* Cu2CdSnSeS3 [Cm], temperature: 300: Boltzmann equation in r²SCAN isotropic average of the lattice thermal conductivity at 300 K at the r2SCAN level 5.43 W m-1 K-1, smallest eigenvalue of the κ_L tensor at 300 K (r2SCAN-BTE) 4.85 W m-1 K-1, κ_L anisotropy (max/min) at 300 K from the r²SCAN phonon BTE 1.21, average phonon linewidth-to-frequency ratio at 300 K from the Boltzmann transport equation with r2SCAN 3.12 %, Wigner coherence term as a fraction of the total lattice thermal conductivity at 300 K (r2SCAN, Boltzmann transport) 1.92 %
* CaCd4O5(10-11) surface [P-6m2]: r²SCAN surface energy γ 0.90 J/m²
* MgCrO4 [Cmcm]: HSE06+D3 ΔE_f -2.00 eV atom⁻¹ [experiment: MgCrO4 (phase not stated): formation enthalpy = -321.1 kcal/mol, or -2.321 eV/atom (298 K)]
* beta-Nb2N [P-31m]: phonons alone in r²SCAN, at 300 K electron mean free path λ at 300 K (r2SCAN, with any SOC correction) 5.1 nm, phonon-limited electrical resistivity at 300 K (r2SCAN, including any spin-orbit correction) 32.83 uOhm cm
* ZrAsTe [Immm]: Boltzmann equation in r²SCAN+rVV10 mean fractional phonon linewidth ⟨Γ/ω⟩ at T = 300 K from vdW-corrected r²SCAN 0.6 %
* Ag2InGaO4 [C2/m], wavelength: 355, thickness: 2000, diameter: 80, bias: 5, gap: HSE06, bands: semilocal, hole mobility: 12: HSE06, with r²SCAN's spin-orbit correction (remark: with an input set by hand) calculated energy gap of the photodiode's absorbing layer 1.75 eV
* Be4TeO7 [F-43m]: r²SCAN modulus of rigidity 122 GPa, Young's modulus 305 GPa
* orthorhombic BeSiN2 [Pna21]: AMSET without the carriers' screening of phonons (r²SCAN's bands fitted to HSE06's, with spin-orbit coupling) fraction of hole scattering due to polar phonons in the pure crystal at 600 K 89 %, AMSET peak σS² along the most favorable axis divided by σS² along the least favorable axis at equal p-type doping and 600 K 1.3, (S²σ)_max for hole doping along the highest-PF axis (AMSET, T = 600 K) 12.1 μW/(cm K²), electrical conductivity σ computed with AMSET for 10¹⁹ cm⁻³ hole doping at 600 K 9 S/cm, AMSET carrier mobility at a p-type doping level of 10¹⁹ cm⁻³ and T = 600 K 6 cm²/(V s)
* pyrochlore Hg2Nb2O7, gap: HSE06, wavelength: 589, thickness: 500: r²SCAN with independent particles and HSE06's gap variation of the optical absorption onset with polarisation 0.00 eV, linear absorption coefficient at a wavelength of 589 nm 0.00 per μm, theoretical maximum solar cell efficiency for a film 500 nm thick 6.3 %, independent-particle electronic dielectric constant 5.90
* LaRh3Sb2 [Pnma]: r²SCAN total magnetic moment per atom 0.00 μ_B/atom
* ScNi2Ge [P6_3/mmc]: isotropic Eliashberg theory in r²SCAN isotropic Eliashberg T_c (r2SCAN) 0.0 K
* T2-MgAl2C2: r²SCAN+rVV10 modulus of rigidity 103 GPa, Young's modulus 249 GPa
* luzonite-type In0.25Ga0.75P [P-43m]: r²SCANh volume 21.4 A^3/atom
* Sr5As3Cl [P63/mcm]: r²SCAN+rVV10 bulk modulus K 43 GPa
* K2NiF4-type Ca2GeO4 [I4/mmm]: r²SCAN0 volume 11.4 A^3/atom [experiment: Ca2GeO4 (Pnma): volume = 14.46 Å³/atom (295 K, diffraction)]
* MgHgS2 [P-4m2]: r²SCAN calculated minimum vertical gap between the valence and conduction bands 1.52 eV
* TiNbB(150) surface [Cmcm]: r²SCAN surface energy γ 2.52 J/m²
* In3SnI5 [P2_12_12_1]: r²SCAN+rVV10 ΔE_f -0.51 eV atom⁻¹
* Ti2Ge3Si [Amm2]: r²SCAN modulus of rigidity 88 GPa, Young's modulus 211 GPa
* Zn2GaO2N [Cmc2_1], temperature: 600, bands: hse06, carriers: electrons, doping: 19: strained cells' stresses (r²SCAN) longitudinal elastic constant c_l (input to AMSET) 248 GPa
* Y2Te4O11 [C2/c], gap: HSE06, wavelength: 589, thickness: 500: r²SCAN with independent particles and HSE06's gap, where absorption reaches 1 per μm (remark: by direct transitions alone, 0.12 eV above the indirect gap) photon energy at which the absorption coefficient reaches 1 μm⁻¹ 4.84 eV
* Sr3Pd2Au3 [Cmcm]: r²SCAN ΔE_f -0.73 eV atom⁻¹
* Y4Mg3Ir2(100) surface [P2/m]: LDA surface energy γ 0.91 J/m²
* LuOBr [P4/nmm]: Boltzmann equation in r²SCAN+rVV10 wave-like tunneling fraction of the lattice thermal conductivity at 300 K from r2SCAN with van der Waals corrections 2.00 %, lattice thermal conductivity anisotropy κ_max/κ_min at 300 K (dispersion-corrected r2SCAN) 10.45, lattice thermal conductivity along the least conductive direction at 300 K (dispersion-corrected r2SCAN) 0.74 W m-1 K-1, mean fractional phonon linewidth ⟨Γ/ω⟩ at T = 300 K from vdW-corrected r²SCAN 1.87 %, mean lattice contribution to the thermal conductivity at 300 K in r2SCAN (r2SCAN+vdW for layered and chain materials) 5.43 W m-1 K-1
* FeSi4P4 [P1]: r²SCAN+rVV10 ΔE_f -0.28 eV atom⁻¹
* SrNi3Ga2 [Cmmm]: r²SCAN bulk modulus K 108 GPa
* HfZr3O [P-1]: r²SCAN total magnetic moment per atom 0.00 μ_B/atom
* hexagonal ErInO3: r²SCANh ρ_calc 8.07 g/cc, decomposition energy (negative if stable) 13 meV/atom
* Pb4SiS6 [Cc], wavelength: 1550: crystal optics for second-harmonic generation (r²SCAN+rVV10's bands, shifted to HSE06's gap) SHG walk-off angle (best PM direction, 1550 nm fundamental) 1.6 °, Δn at 1550 nm 0.144, shortest phase-matching SHG output wavelength 692 nm
* Ba2Pd2Sn [Immm], start: r²SCAN: G₀W₀@r²SCAN inelastic lifetime τ of 2 eV electrons in the G0W0 approximation 5.8 fs, inelastic mean free path (IMFP) of 2 eV electrons from G₀W₀ 2.1 nm, G0W0 quasiparticle lifetime of holes 2 eV below the Fermi level 6.9 fs, hole λ_inel (2 eV, G₀W₀) 1.6 nm, inelastic mean free path (IMFP) of 5 eV electrons from G₀W₀ 0.77 nm
* Sr4TiN4 [P-1]: r²SCAN+rVV10 ΔE_f -1.21 eV atom⁻¹
* Ca5Au3(102) surface [I4/mcm]: r²SCAN+rVV10 work function 2.98 eV